Simulation summary

Calculations on tetragonal Os4Pd5 intermetallic (I4/mmm) with PBEsol yield a volume of 14.3 Å³ per atom.

Calculations on orthorhombic CeNiAlSi3 (cerium nickel aluminum silicide) (Cmcm) with r2SCAN yield an enthalpy of formation of -0.46 eV per atom.

With PBEsol, we obtain for cubic Ni8N (nickel nitride) (Fm-3m) (+0.5% axial strain in the [001] direction) a density of states within about 0.2 eV of the Fermi energy of 1.395 states/eV per atom, a spin polarisation of the electronic states near the Fermi level of -41.26 %, a largest local magnetic moment (spin contribution) of 0.606 μ_B, a magnetocrystalline anisotropy K per atom (K > 0 for an easy axis) of -0.002 meV/atom, a magnetocrystalline anisotropy energy density (positive for an easy axis) of -0.027 MJ/m³ and a M_orb for the most magnetic atomic species of 0.021 μ_B.

With HSE06, we obtain for tetragonal MnCu4S5 (manganese copper sulfide) (I-4) (remark: doubtful: it includes the strain energy of another functional's geometry) an enthalpy of formation of -0.22 eV per atom.

Calculations on triclinic C3H6N8 (P-1) ((001)-plane biaxial strain: -1%) with r2SCAN+D4 yield a volume of 8.2 Å³ per atom. When unstrained C3H6N8 (P-1) is measured, the volume is 8.57 Å³/atom (150 K, diffraction).

Calculations on orthorhombic Nb5Sb (niobium antimonide) (Cmmm) with HSE06 yield a lowest Γ-point phonon frequency excluding acoustic modes (imaginary reported as negative) of 87.78 1/cm.

Calculations on CsY2TlS4 (P-6m2) with WC yield an enthalpy of formation of -1.90 eV per atom.

Calculations on Nb3TiSi2Sn2 (P-3m1) (P-3m1 order with 20% unlike pairs) with PBEsol yield a bulk modulus B_0 of 132 GPa.

Calculations on monoclinic PbBa4SeI2 (P2/m) ((001)-plane biaxial strain: -4.5%) with PBEsol yield a reflectance at 589 nm of 24.15 %, a real part of the complex refractive index at 589 nm of 2.307, a k at 589 nm of 1.109, a real part of the complex refractive index at 193 nm of 1.617 and a k at 193 nm of 1.527.

Calculations on tetragonal CaIrFeGe2 (calcium iridium iron germanide) (I-4m2) with PET-OMat-S (machine-learned potential) yield a volume of 17.6 Å³ per atom.

Calculations on tetragonal TaP (tantalum phosphide) (I41md) (+0.8% axial strain in the [110] direction) with HSE06 yield a volume of 15.7 Å³ per atom.

With MS-B86bl, we obtain for hexagonal FeMg2Al3Ga3 intermetallic (P-62m) a density of states within about 0.2 eV of the Fermi energy of 0.531 states/eV per atom.